According to rev-vdW-DF2, Sn<sub>4</sub>Si<sub>4</sub>C<sub>5</sub>Ge<sub>3</sub> in P3m1 (pressurized to 3 GPa) has a volume of 16.7 A^3/atom.
At the Stillinger-Weber (force field) level, CdZn2SSe2 in Cm (-0.5% uniaxial strain along [100]) shows a volume of 23.3 A^3/atom.
At the PET-OMat-S (machine-learned potential) level, TaNbC2 in Cm (-0.5% uniaxial strain along [001]) shows a volume of 11.3 A^3/atom.
At the GGA-PBEsol level, kyawthuite (BiSbO<sub>4</sub>) (under biaxial strain of +1% in the (001) plane) shows a volume of 13.2 A^3/atom. When unstrained BiSbO4 (C2/c) is measured, the volume is 12.86 Å³/atom (293 K, diffraction).
According to MACE-MPA-0 (machine-learned potential), Co<sub>2</sub>NiSi<sub>6</sub> in P-3m1 has a volume of 13.1 A^3/atom.
According to GGA-PBE, ordered In<sub>0.5</sub>Ga<sub>0.5</sub>As in P3m1 has a volume of 26.7 A^3/atom.
At the GGA-PBE level, AgIn<sub>2</sub> in I4/mmm (pressurized to 1 GPa) shows a volume of 22.7 A^3/atom. In experiments on AgIn2 (I4/mcm) at ambient pressure, the volume is 22.17 Å³/atom (diffraction).
According to LDA, ferroelectric LiNbO<sub>3</sub> in R3c (under biaxial strain of -1.5% in the (10-10) plane) has a volume of 10.0 A^3/atom. Experiment gives unstrained LiNbO3 (R3c) a volume of 10.61 Å³/atom (293 K, diffraction).
According to LDA, ZrO<sub>2</sub> in Pnma has a volume of 20.5 A^3/atom. Experimentally, ZrO2 (P21/c) has a volume of 11.72 Å³/atom (diffraction).
At the r²SCAN level, Sn<sub>2</sub>Zn<sub>2</sub>Se<sub>3</sub>Te in P4/mmm shows a volume of 24.2 A^3/atom.
According to PET-OMat-S+D3(BJ) (machine-learned potential), Cs<sub>3</sub>Sb in Fm-3m (pressurized to 2 GPa) has a volume of 42.0 A^3/atom.
At the GGA-PBEsol level, Pb<sub>3</sub>Si<sub>3</sub>N<sub>8</sub> in R3 shows a volume of 12.8 A^3/atom.
According to PET-OMAD-S (machine-learned potential), TaTiSi2 in Cmmm (-0.8% biaxial strain in the (010) plane) has a volume of 14.8 A^3/atom.
According to SevenNet-l3i5 (machine-learned potential), Bi<sub>4</sub>AsO<sub>4</sub>Br in C2/m (under biaxial strain of -2% in the (001) plane) has a volume of 19.8 A^3/atom.
According to r²SCAN, Na<sub>2</sub>YAgBr<sub>6</sub> in Fm-3m has a volume of 34.3 A^3/atom.
At the GGA-PBE level, Hf2SnC MAX phase in P63/mmc shows a volume of 17.5 A^3/atom.
At the MACE-MPA-0 (machine-learned potential) level, antifluorite Mg<sub>2</sub>Ge shows a volume of 21.7 A^3/atom.
At the rev-vdW-DF2 level, Nb<sub>2</sub>SSe<sub>2</sub>Te in P3m1 (P3m1 atomic arrangement with 27% mixed pairs) shows a volume of 22.5 A^3/atom.
According to GFN1-xTB (tight binding), TiO<sub>2</sub> in P3<sub>2</sub>21 has a volume of 17.0 A^3/atom. In experiments on TiO2 (P42/mnm), the volume is 10.39 Å³/atom (diffraction).
At the r²SCAN level, ordered AlP<sub>0.5</sub>Sb<sub>0.5</sub> in R3m shows a volume of 24.7 A^3/atom.
At the SevenNet-l3i5 (machine-learned potential) level, Au3P in P-3m1 shows a volume of 19.3 A^3/atom.
At the SevenNet-0 (machine-learned potential) level, Ga<sub>5</sub>AlAs<sub>6</sub> in Cm shows a volume of 23.7 A^3/atom.
At the r2SCAN+D3(BJ) level, W<sub>2</sub>Mo<sub>2</sub>S<sub>7</sub>Se in Pm (under biaxial strain of -1.6% in the (001) plane) shows a volume of 17.8 A^3/atom.
At the GGA-PBE level, Nb<sub>5</sub>Ni<sub>4</sub>Si<sub>4</sub> in I4/m shows a volume of 14.1 A^3/atom.
According to GGA-PBEsol, Si in I4/mmm has a volume of 14.2 A^3/atom. When Si (Fd-3m) is measured, the volume is 20.02 Å³/atom (298 K, diffraction).
According to GGA-PBEsol, Na2ZnHgBr6 in P4/mmm (at 4.5 GPa) has a volume of 27.2 A^3/atom.
At the GGA-PBEsol level, W<sub>2</sub>CSi in R-3m (pressurized to 3 GPa) shows a volume of 12.5 A^3/atom.
At the PET-OMat-S (machine-learned potential) level, 4H-ZnS in P6<sub>3</sub>mc (initial space group P63mc) shows a volume of 20.2 A^3/atom. In experiments on it, the volume is 19.81 Å³/atom (4-layer polytype, diffraction).
At the SevenNet-0 (machine-learned potential) level, ordered Hf<sub>0.25</sub>Ti<sub>0.75</sub>Si in Pm (under biaxial strain of +1% in the (001) plane) shows a volume of 15.7 A^3/atom.
According to SevenNet-0 (machine-learned potential), YSc<sub>2</sub>Ga<sub>2</sub>N<sub>5</sub> in Immm has a volume of 11.7 A^3/atom.
At the PET-MAD-S 1.6 (machine-learned potential) level, InGa<sub>2</sub>P<sub>3</sub> in Imm2 shows a volume of 21.9 A^3/atom.
According to GGA-PBE, SrCoNi<sub>4</sub>As<sub>3</sub> in Cmcm has a volume of 15.2 A^3/atom.